crystal; symmetry; system; functional; remark; result; measured
Li7Pb2; Cmmm, orthorhombic; -; PBE; -; volume 18.7 A^3/atom; Li7Pb2 (P-3m1): volume = 18.66 Å³/atom (diffraction)
3R-YCuO2; -; uniaxially strained by +1% along [0001]; GW (G0W0 from PBE); -; calculated energy band gap 3.75 eV; unstrained YCuO2 (phase not stated): optical gap = 3.5 eV
vanadium; Im-3m, cubic; -; PET-OMat-S (machine-learned potential); -; bulk modulus B0 166 GPa; bulk modulus = 158 GPa
rutile SnO2; P42/mnm; +3% uniaxial strain along [001], other dimensions held; SevenNet-0 (machine-learned potential); -; lowest Γ-point phonon frequency excluding acoustic modes (imaginary reported as negative) 125.9 1/cm; -
SnGe7Si2; R3m; -; GFN1-xTB (tight binding); -; "elastic modulus C33 124.9 GPa; elastic modulus C44 27.82 GPa"; -
MgZnO2; P3m1, trigonal; +1.5% biaxial strain parallel to (11-20), zero out-of-plane strain; PBEsol+D3; -; "strain energy per atom 4.444 meV per atom; average in-plane stress (σxx + σyy)/2 (tensile > 0) 3.933 GPa"; -
cesium nickel chloride; P63/mmc, hexagonal; -; PBEsol; -; calculated energy band gap 0.87 eV; optical gap = 3.51 eV (powder, diffuse reflectance)
ZrMoN2; P-6m2, hexagonal; uniaxially strained by +0.5% along [1-100]; PET-OMAD-S (machine-learned potential); -; volume 10.7 A^3/atom; -
Ru8CuAl7; I4/mmm; +0.5% biaxial strain in the (001) plane; PET-OMat-S (machine-learned potential); -; volume 13.5 A^3/atom; -
InGaAlAs3; P63mc, hexagonal; -; LDA; doubtful: it includes the strain energy of another functional's geometry; formation energy per atom -0.29 eV atom⁻¹; -
tantalum disulfide; -; free-standing 2D crystal; PBE; -; "mean nearest-neighbour distance 2.483 Å; thickness between the outermost atoms 3.127 Å; lattice parameter a 3.340 Å; ⟨d⟩ from the Ta site to its 6 NNs 2.483 Å"; -
Ti2SeS; Pmm2, orthorhombic; biaxially strained by +2.4% in the (010) plane; PBE; doubtful; average DOS within approximately ±0.2 eV of the Fermi level 0.233 states/eV per atom; -